[GGA-PBE] ordered Hf0.5Ti0.5Ge0.5Si1.5 (C2), -0.8% biaxial strain in the (010) plane: lattice parameter a = 4.957 Å, b = 8.585 Å, length of lattice vector c = 5.019 Å, ρ = 6.842 g/cm^3, average nearest-neighbor distance ⟨dNN⟩ = 2.597 Å, shortest Ge nearest-neighbour distance = 2.591 Å
[GGA-PBE] ordered Ba0.5Sr0.5Sb2O6 (P2/m), -1.5% biaxial strain in the (001) plane: lattice parameter a = 5.293 Å, b = 9.171 Å, length of lattice vector c = 5.755 Å, ρ = 5.373 g/cm^3, average nearest-neighbor distance ⟨dNN⟩ = 2.081 Å, shortest Ba nearest-neighbour distance = 2.678 Å
[GGA-PBEsol] pyrochlore Mn2Y2O7: lattice parameter a = 9.849 Å, ρ = 5.558 g/cm^3, average nearest-neighbor distance ⟨dNN⟩ = 1.965 Å [lab value: a = 9.913 Å]
[PBE+D3(BJ)] Bi2Sb2Se3Te3 (R3m), -2% uniaxial strain along [1-100]: lattice parameter a = 4.149 Å, length of lattice vector c = 58.77 Å, ρ = 7.197 g/cm^3, average nearest-neighbor distance ⟨dNN⟩ = 2.968 Å, shortest Sb nearest-neighbour distance = 2.967 Å, longest center-to-vertex distance in the Sb coordination polyhedron = 3.014 Å
[r²SCAN] Ni2Al (P-3m1): lattice parameter a = 3.979 Å, length of lattice vector c = 4.909 Å, ρ = 7.124 g/cm^3, average nearest-neighbor distance ⟨dNN⟩ = 2.403 Å
[GGA-PBEsol] Al2In3ScN6 (P3m1): lattice parameter a = 3.384 Å, length of lattice vector c = 16.42 Å, ρ = 5.377 g/cm^3, average nearest-neighbor distance ⟨dNN⟩ = 2.008 Å, shortest In nearest-neighbour distance = 2.105 Å, longest center-to-vertex distance in the In coordination polyhedron = 2.192 Å
[LDA] ordered Sn0.2Ge0.8S0.4Se0.6 (R3m): lattice parameter a = 3.882 Å, length of lattice vector c = 48.71 Å, ρ = 5.565 g/cm^3, average nearest-neighbor distance ⟨dNN⟩ = 2.655 Å, shortest Sn nearest-neighbour distance = 2.715 Å, longest center-to-vertex distance in the Sn coordination polyhedron = 2.715 Å
[GGA-PBEsol] GeSi3 (Cm), +1.5% uniaxial strain along [100]: lattice parameter a = 20.49 Å, b = 3.876 Å, length of lattice vector c = 6.738 Å, ρ = 3.109 g/cm^3, average nearest-neighbor distance ⟨dNN⟩ = 2.373 Å, shortest Si nearest-neighbour distance = 2.353 Å